Calculated properties

PBEsol+DMFT predicts that niobium(IV) oxide in Pa-3, no. 205 has a maximum dynamically screened moment of a d shell in the paramagnetic state of 0.424 Bohr magnetons, a largest unscreened (instantaneous) d-shell local moment of 1.490 Bohr magnetons and a mass enhancement m*/m of 1.514. DFT-r2SCAN gives PbSiO4 in F-43m, no. 216 (remark: without LO-TO splitting) a highest Γ-point phonon frequency of 1055 1/cm. PBEsol+U gives BaPbUCoO6 in I-4m2 (remark: doubtful: the run may have ended in a false, metastable or unconverged electronic or spin state) a maximum spin magnetic moment on a single atom of 2.884 Bohr magnetons. MACE-MPA-0 (machine-learned potential) predicts that In8Ga2AsPSb8 in C222, no. 21 has a Debye characteristic temperature from elastic data of 198.8 K. MACE-MPA-0 (machine-learned potential) gives Nb2MnFeIr2Al2 in P-4m2, no. 115 a cell volume per atom of 14.3 A^3/atom. PET-OMat-S (machine-learned potential) predicts that Hf3Al in Pm-3n, no. 223 (remark: without LO-TO splitting) has a highest Γ-point phonon frequency of 248 1/cm. evGW0@r2SCAN gives BiS2 in C2/m (+1.6% uniaxial strain along [001]) a theoretical minimum direct band gap of 1.881 eV. DFT-PBEsol gives In3Ga2P5 in C2, no. 5 a ΔE_f of -0.27 eV atom⁻¹. DFT-r2SCAN predicts that orthorhombic BaSi2 in Pnma (+3.6% biaxial strain in the (100) plane) has a cell volume per atom of 30.8 A^3/atom. In experiments on unstrained BaSi2 (Pnma), the volume is 29.03 Å³/atom (diffraction). DFT-r2SCAN predicts that Nb2WMo4 in Fmm2 (+3.6% uniaxial strain along [010]) has a D(E) averaged from about 0.2 eV below to about 0.2 eV above E_F of 0.529 states/eV per atom, a strain energy of 13.97 meV per atom and a uniaxial stress σ (positive in tension) of 7.638 GPa. SevenNet-l3i5 (machine-learned potential) predicts that TaV3B4 in Pm, no. 6 has a cell volume per atom of 9.7 A^3/atom. DFT-HSE06 gives Hf4CrC2N3 in I4mm, no. 107 (remark: not the ground state) a net magnetization of 0.28 μ_B/atom. DFT-PBEsol predicts that LiScSeTe in R3m has a theoretical bandgap of 0.91 eV. rev-vdW-DF2 predicts that BiSe2 in C2/m (+1.5% biaxial strain in the (001) plane, other dimensions held) has a reciprocal of the direction-averaged inverse hole effective mass of 0.221 m0, a strain energy of 3.944 meV per atom and an average in-plane stress (tensile positive) of 1.512 GPa. DFT-r2SCAN gives TaNO in C2/m, no. 12 (under +2.25% shear between [100] and [010]) a strain energy of 1.343 meV per atom and a shearing stress of 1.418 GPa. DFT-PBEsol gives In4Al3P4As3 in R3m, no. 160 a ΔE_f of -0.31 eV atom⁻¹.